DFT results

Ir2GaSb (space group P-6m2, no. 187), sheared by +4.5% between the [11-20] and [1-100] axes by SCAN => density of states within about 0.2 eV of the Fermi level 0.377 states/eV per atom, mean Fermi velocity 7.734 10⁵ m/s
Li2MgPb (space group Fm-3m, no. 225) by r2SCAN => volume 19.5 Å³/atom [lab value: volume 19.49 Å³/atom (diffraction)]